DFT results

| crystal | space group | functional | result | measured |
|---|---|---|---|---|
| orthorhombic MoTeSe | Pnma | r2SCAN+rVV10 | shear modulus 30 GPa; E 72 GPa | - |
| orthorhombic Mn5Al | Cmmm | r2SCAN | formation enthalpy -0.10 eV per atom | - |
| NiSO4 | Cmcm | r2SCAN | shear modulus 60 GPa; E 148 GPa | - |
| monoclinic silver niobate (AgNbO3) | C2/m | HSE06 | calculated minimum direct band gap 3.13 eV | AgNbO3 (Pbcm): band gap = 2.8 eV (polycrystal, UV-vis absorption) |